Ba2NiOsO6 (P-3m1): calculated and measured properties

### Lattice constant a
| source | value | notes |
|---|---|---|
| PBE+U | 5.789 Å | calculated |
| lab | 5.735 Å | diffraction |

### Lattice constant c
| source | value | notes |
|---|---|---|
| PBE+U | 14.23 Å | calculated |
| lab | 14.076 Å | diffraction |

### Volume
| source | value | notes |
|---|---|---|
| DFT-r2SCAN | 13.32 Å³/atom | calculated |
| PBE+U | 13.77 Å³/atom | calculated |
| r2SCAN+U | 13.41 Å³/atom | calculated |
| lab | 13.36 Å³/atom | diffraction |

### Net moment
| source | value | notes |
|---|---|---|
| PBE+U | 0.4 μB/atom | calculated |
| r2SCAN+U | 0.009 μB/atom | calculated |
| DFT-r2SCAN | 0.4 μB/atom | calculated |
| lab | 0.071 μB | saturation moment per atom, powder, 5 K, SQUID isothermal magnetization |